DFT results

LAK predicts that TiMnO₃-II has a max. atomic spin moment ms of 4.385 μB. Experiment gives TiMnO3 (R3c) an ordered moment of 3.9 μB (for Mn, 2 K, neutron diffraction). r2SCAN+rVV10 predicts that gamma-HMnO₂ has a max. atomic spin moment ms of 3.205 μB. DFT (PBEsol) predicts that Ti₃VO₈ (space group Cmmm) has a max. atomic spin moment ms of 0.657 μB. RPBE predicts that Hf substituting for Sc in ScAlO3 perovskite (space group Pnma) (25% Hf) has a max. atomic spin moment ms of 0.267 μB. DFT (r2SCAN) gives the (110) surface of VNiSi (space group F-43m) (7.8 Å film) a max. atomic spin moment ms of 1.853 μB. MS2 gives Hf₅Co₄Ni (space group P4/mmm) (remark: doubtful) a max. atomic spin moment ms of 1.394 μB. DFT (PBEsol) gives CuAl₂O₄ spinel a max. atomic spin moment ms of 0.635 μB. DFT (PBE) gives chlorine substituting for oxygen (Cl_O) (site 2 of 2) in ordered Ba₀.₅Ca₀.₅WO₄ (space group C2) (1 in 16) (remark: doubtful) a max. atomic spin moment ms of 0.682 μB. DFT-LDA predicts that the (100) surface of RhCuF₈ (space group Imm2) (9.3 Å film) (remark: doubtful) has a max. atomic spin moment ms of 1.464 μB. hybrid DFT (HSE06) predicts that Cs₂CuF₆ (space group Fm-3m) has a max. atomic spin moment ms of 0.677 μB. DFT (PBEsol) predicts that Sr₂FeO₃Cl (space group P4/nmm) has a max. atomic spin moment ms of 3.495 μB. Experiment gives Sr2FeO3Cl (P4/nmm) an ordered moment of 3.93 μB (for Fe, at 4 K, by neutron diffraction, on a powder). DFT (r2SCAN) gives the (001) surface of VO₂(R) (4.2 Å film) a max. atomic spin moment ms of 0.915 μB. DFT (r2SCAN) gives CuAlCr₄S₈ (space group I-4m2) a max. atomic spin moment ms of 2.761 μB. In experiments on CuAlCr4S8 (orthorhombic distorted breathing pyrochlore, Imm2), the ordered moment is 2.2 μB (for Cr, 2 K, powder neutron diffraction). hybrid DFT (HSE06) predicts that arsenic substituting for tellurium (As_Te) (site 3 of 4) in WTi₃Te₈ (space group P-6m2) (1 in 32) has a max. atomic spin moment ms of 0.294 μB. DFT (PBEsol) gives Li2MnO2F (space group Cc) a max. atomic spin moment ms of 3.151 μB. DFT (PBE) predicts that a neutral hafnium vacancy defect (Vac_Hf) in HfO₂ (space group P4₂/nmc) (under +1% of biaxial strain in the (001) plane, 24-atom cell) (remark: doubtful) has a max. atomic spin moment ms of 0.629 μB. DFT-LDA predicts that ordered NiCl₁.₅Br₀.₅ (space group C2/m) has a max. atomic spin moment ms of 1.375 μB. DFT (PBE) predicts that TiHf₂NbO₈ (space group C2/m) has a max. atomic spin moment ms of 0.536 μB. DFT (PBE) gives the (11-20) surface of CuCrS₂ (space group R3m) (3.5 Å film) a max. atomic spin moment ms of 2.744 μB. DFT (PBEsol) predicts that Co8AsP3 (space group Pm) has a max. atomic spin moment ms of 0.152 μB and a ΔH_mix relative to Co₂P (Pnma) and Co₂As (Pnma) of 5.547 meV per atom. DFT (PBE) gives tin substituting for bismuth (Sn_Bi) in beta-Bi₂Ti₄O₁₁ (1 in 4) (remark: doubtful) a max. atomic spin moment ms of 0.114 μB. hybrid DFT (HSE06) predicts that iron substituting for magnesium (Fe_Mg) in Mg₃CuO₄ (space group Pm-3m) (1 in 12) has a max. atomic spin moment ms of 4.195 μB. optB86b-vdW+U predicts that PbMnI₄ (space group R-3m) has a max. atomic spin moment ms of 4.615 μB. rev-vdW-DF2 gives a nanosheet of CrOCl (space group Pmmn) (1 layer) a max. atomic spin moment ms of 2.832 μB.